Calculated properties

DFT-PBEsol gives a (10-10)-oriented zinc germanium dinitride surface (R-3m, rhombohedral) (film 3.5 angstroms in thickness) a computed band gap of 0.00 eV. Measurements on bulk ZnGeN2 (Pna21) find a band gap of 3.2 eV (powder, diffuse reflectance at room temperature).

DFT (LDA) predicts that a nanosheet of Sn2SeS3 (P-3m1, trigonal) (3-layer slab) has a computed band gap of 1.02 eV.

HSEsol predicts that a (11-20)-oriented rhombohedral germanium(II) telluride surface (film 6.3 angstroms in thickness) has a computed band gap of 0.99 eV. In the lab, bulk GeTe (R3m) shows an optical gap of 0.8 eV (crystalline, approximate absorption edge, probably Burstein-shifted above the true gap).

HSE06@PBE predicts that a (100)-oriented Al2SeS surface (Pmn21, orthorhombic) (film 7.5 angstroms in thickness) has a computed band gap of 2.01 eV.